When the terbium manganese bromide Tb<sub>7</sub>MnBr<sub>12</sub> (#148) is calculated with r²SCAN+rVV10 (remark: without LO-TO splitting), the ω<sub>max</sub>(Γ) is 222 cm-1.
Experimentally, Li2CN2 (I4/mmm) has a highest zone-centre phonon of 2035 cm⁻¹ (powder, diffuse-reflectance FTIR). We ran r2SCAN meta-GGA on Li2CN2 (I4/mmm) (remark: without LO-TO splitting) and found that its ω<sub>max</sub>(Γ) is 2058 cm-1.
When TiPd<sub>2</sub> intermetallic (#139) is calculated with r2SCAN meta-GGA (remark: has imaginary modes; without LO-TO splitting), the ω<sub>max</sub>(Γ) is 211 cm-1.
We ran r2SCAN meta-GGA on the strontium calcium tin oxide SrCaSn<sub>2</sub>O<sub>6</sub> (#26) (remark: without LO-TO splitting) and found that its ω<sub>max</sub>(Γ) is 739 cm-1.
When Ti6Ni7Al16 (Fm-3m) is calculated with r2SCAN meta-GGA (remark: without LO-TO splitting), the ω<sub>max</sub>(Γ) is 428 cm-1.
When the silver copper fluoride Ag<sub>4</sub>CuF<sub>5</sub> (#87) is calculated with r2SCAN meta-GGA (remark: has imaginary modes; without LO-TO splitting), the ω<sub>max</sub>(Γ) is 620 cm-1.
We ran r²SCAN+rVV10 on the gold tantalum fluoride AuTa<sub>2</sub>F<sub>12</sub> (#2) (remark: without LO-TO splitting) and found that its ω<sub>max</sub>(Γ) is 730 cm-1.
When the francium technetium fluoride Fr<sub>2</sub>TcF<sub>6</sub> (#164) is calculated with r2SCAN meta-GGA (remark: without LO-TO splitting), the ω<sub>max</sub>(Γ) is 585 cm-1.
When CsIO<sub>3</sub> (cesium iodate) (#31) is calculated with r2SCAN meta-GGA (remark: without LO-TO splitting), the ω<sub>max</sub>(Γ) is 797 cm-1.
We ran r²SCAN+U on the potassium vanadium oxide K<sub>3</sub>V<sub>3</sub>O<sub>8</sub> (#164) (remark: without LO-TO splitting) and found that its ω<sub>max</sub>(Γ) is 967 cm-1.
We ran r²SCAN+rVV10 on SbAs<sub>2</sub>P (#6) (remark: without LO-TO splitting) and found that its ω<sub>max</sub>(Γ) is 320 cm-1.
When Tl<sub>4</sub>HgI<sub>6</sub> (tetrathallium mercury hexaiodide) (#128) is calculated with r²SCAN+rVV10 (remark: without LO-TO splitting), the ω<sub>max</sub>(Γ) is 174 cm-1.